DFT results

* MoFePt2 in P4/mmm: MACE-MPA-0 (machine-learned potential) V/N 14.8 Å³/atom
* InGaSSe in Cm: PET-OMAD-S+D3(BJ) (machine-learned potential) ΔHf -0.55 eV/atom
* Bi2Sb2SeTe5 in C2/m, two-dimensional structure, 2 ML: HSE06@PBE VBM depth below vacuum 5.13 eV
* ordered Zr0.5Ti0.5O2 in Pmc21: GGA-PBEsol maximum zone-centre phonon frequency ω_max of the modelled cell 967.9 cm⁻¹
* yttrium pyrosilicate (Y2Si2O7), (110) slab, t ≈ 11 Å, outermost O atoms replaced with S: GGA-PBE mean nearest-neighbour distance 1.775 Å, thickness between the outermost atoms 10.86 Å, distance from a substituted site to the nearest host atom in the film 2.142 Å
* Ga3P2As in P3m1: HSE06@PBE computed smallest direct gap 2.252 eV
* Si2CGe (11-20) surface in R3m, 6.9 Å thick film: GGA-PBE mean nearest-neighbour distance 2.015 Å, film thickness t from the outermost nuclear positions 6.818 Å, shortest interatomic distance 1.844 Å
* Pd4Se (001) surface in P-421c, 5.6 Å thick film: r2SCAN meta-GGA work function 4.99 eV
* Cd3Se2Te in P3m1, antimony incorporated on the tellurium sublattice, 1 of 4 replaced: r2SCAN+D3(BJ) (remark: doubtful: the moment doesn't fit the electron count, so bands are partly filled on this k-mesh) computed energy gap between occupied and unoccupied states 0.000 eV
* Cd3HgZnTe5 in Cm: PET-OMat-S (machine-learned potential) ΔHf -0.40 eV/atom
* carbon (C) in R-3m: DFT-LDA V/N 8.9 Å³/atom; vs lab value: C (Fd-3m): volume = 5.67 Å³/atom (diffraction)
* Li2AuAlAs2 (11-20) surface in R3m, 6.4 Å thick film: GGA-PBEsol γ_surf 0.46 J/m2
* SnGe2O6 in C2/c: vdW-DF-C09 electron effective mass m* 0.30 mₑ
* cesium hexafluorotitanate (Cs2TiF6) in P-3m1, oxygen incorporated on the fluorine sublattice, 8.33% O substitution: revTPSS net spin magnetic moment per cell 1 Bohr magnetons, maximum local spin moment 0.728 Bohr magnetons
* Heusler NbNi2Al (110) surface, 8.4 Å thick film: r2SCAN meta-GGA γ_surf 2.11 J/m2
* TiSi2TaC4 in P3m1, neutral Ta vacancy, 32-atom cell: GGA-PBE near-Fermi-level density of states (DOS, window half-width ≈ 0.4 eV) 0.177 states/eV per atom
* Cu4TiP2As2 in P4/mmm, neutral Ti vacancy, 36-atom cell: r2SCAN meta-GGA near-Fermi-level density of states (DOS, window half-width ≈ 0.4 eV) 0.363 states/eV per atom
* monoclinic InGaO3 (100) surface in C2/m, 12.7 Å thick film: GGA-PBEsol γ_surf 0.50 J/m2
* InGa2As3 (110) surface in Cmc21, 12.0 Å thick film: GGA-PBEsol EA 4.05 eV
* InGa2AlO6 in R3, neutral vacant gallium site (site 2 of 2), relative to the pure elements, supercell of 40 atoms: PET-OMat-S (machine-learned potential) defect formation enthalpy ΔHf 8.75 eV
* Co3Pd2 (110) surface in I4/mmm, 5.5 Å thick film: MEAM (force field) γ_surf 2.17 J/m2
* niobium nitride (NbN) in I41md, (110) face, 5.1 Å thick film: GGA-PBEsol EA 2.95 eV
* vanadium(III) chloride (VCl3), two-dimensional structure: GGA-PBEsol lattice parameter a 5.923 Å, thickness between the outermost atoms 2.700 Å
* Cu, (111) film, about 8 Å thick, with Au for the outermost Cu: GGA-PBE work function 4.94 eV